Tl$_{4}$Ba$_{3}$O$_{5}$ in R3m, rhombohedral | DFT-HSE06 | computed bandgap energy 2.5 eV
GdNbVN$_{4}$ in Cmc2$_{1}$, orthorhombic | DFT-r2SCAN | maximum local magnetic moment 6.86 Bohr magnetons | saturation magnetization 0.00 T | energetic preference for ferromagnetism over the lowest-lying alternative ordering -74 meV per magnetic atom
Eu$_{2}$CoGa$_{6}$ in Fm-3m, cubic | DFT-PBE | net magnetization 0.0 μB/atom
CsIrS2 in R3m | DFT-r2SCAN | computed bandgap energy 1.6 eV
Ba2SrAg3P3 in P3m1 | HSEsol | volume per atom 24 Å3/atom
beta-OsP$_{4}$ | DFT-HSE06 | computed direct gap E$_{g}$^dir 2.22 eV [experiment: band gap = 0.6 eV (h, triclinic, powder, 450 to 500 K, thermal gap, twice the resistivity activation energy, resistivity vs temperature)]
NaAlS$_{2}$ in R-3m, rhombohedral | DFT-HSE06 | computed direct gap E$_{g}$^dir 4.08 eV
Li2CaCoO4 in I-42m | DFT-r2SCAN | net magnetization 0.6 μB/atom
Rb$_{3}$Au$_{3}$PbTe in R3m, rhombohedral | DFT-HSE06 | computed direct gap E$_{g}$^dir 1.07 eV
TiCrNi$_{3}$Si in R3m, rhombohedral | DFT-r2SCAN | heat of formation -0.5 eV atom⁻¹
CeScPSe in R3m, rhombohedral | DFT-PBE | net magnetization 0.0 μB/atom
Na$_{2}$GaBO$_{4}$ in I-4, tetragonal | DFT-HSE06 | computed direct gap E$_{g}$^dir 5.88 eV
LaThS$_{2}$ in R-3m, rhombohedral | DFT-r2SCAN | heat of formation -2.2 eV atom⁻¹
Ni$_{2}$Ta$_{7}$C$_{4}$S$_{6}$ in R-3m, rhombohedral | r²SCAN+rVV10 | net magnetization 0.0 μB/atom
Zn7In11Sn7P25 in P1 | DFT-r2SCAN | heat of formation -0.3 eV atom⁻¹
ordered K$_{1.5}$Na$_{0.5}$S in P4$_{2}$/mcm, tetragonal | HSEsol | net magnetization 0.0 μB/atom
Zr$_{2}$PdAu$_{3}$Zn$_{2}$ in P-4m2, tetragonal | DFT-PBE | net magnetization 0.0 μB/atom
MgPtTe$_{2}$Br$_{2}$ in P-3m1, trigonal | r²SCAN+rVV10 | net magnetization 0.0 μB/atom
CaTi$_{2}$O$_{5}$ in Pmmn, orthorhombic | DFT-r2SCAN | density 3.49 g/cm^3 | energy above the convex hull of competing phases 17 meV/atom | cohesive energy of the solid 6.59 eV atom⁻¹
KBe$_{2}$H$_{5}$ in C2, monoclinic | DD-RSH-CAM | computed bandgap energy 7.8 eV
CsCu$_{3}$CdF$_{12}$ in P2$_{1}$3, cubic | DFT-r2SCAN | maximum local magnetic moment 1.17 Bohr magnetons | saturation magnetization 0.00 T | energetic preference for ferromagnetism over the lowest-lying alternative ordering -85 meV per magnetic atom
Ra$_{2}$TiTaO$_{6}$ in Fm-3m, cubic | DFT-r2SCAN | maximum local magnetic moment 0.56 Bohr magnetons | saturation magnetization 0.08 T | absolute DOS spin polarization at E$_{F}$ 76 % | energetic preference for ferromagnetism over the lowest-lying alternative ordering 12 meV per magnetic atom
RbGeI3 in P212121 | DFT-HSE06 | computed direct gap E$_{g}$^dir 2.93 eV
HfGeTe$_{4}$ in Cmc2$_{1}$, orthorhombic | r²SCAN+rVV10 | density 7.10 g/cm^3 | energy above the convex hull of competing phases -20 meV/atom | cohesive energy of the solid 3.99 eV atom⁻¹ [experiment: density = 7.35 g/cm³ (orthorhombic, 113 K, X-ray density)]
Rb(ClO$_{4}$)Ne in Cmcm, orthorhombic | DD-r²SCANH with spin-orbit coupling | difference between the lowest direct and fundamental band gaps (E$_{dir}$ − E$_{g}$) in DD-r2SCANH 0.00 eV
Mn$_{7}$O$_{8}$ in Fm-3m, cubic | r²SCAN+rVV10 | density 5.16 g/cm^3 | energy above the convex hull of competing phases 53 meV/atom | cohesive energy of the solid 5.10 eV atom⁻¹
MnPtF$_{6}$ in R-3, rhombohedral | DFT-PBE | computed bandgap energy 0.8 eV
NaLaAs2 in Cmcm | DFT-PBE | heat of formation -0.8 eV atom⁻¹
Be$_{2}$AlF$_{7}$ in C2/m, monoclinic | DFT-r2SCAN | density 2.13 g/cm^3 | energy above the convex hull of competing phases 33 meV/atom | cohesive energy of the solid 5.35 eV atom⁻¹
LaCrSbO$_{6}$ in C2, monoclinic | r²SCAN+U | volume per atom 13 Å3/atom
UPt$_{3}$B$_{2}$ in P6/mmm, hexagonal | DFT-PBE | heat of formation -0.3 eV atom⁻¹
PbSe in P6$_{3}$/m, hexagonal | DFT-PBE | volume per atom 37 Å3/atom [experiment: PbSe (Fm-3m): volume = 28.71 Å³/atom (diffraction)]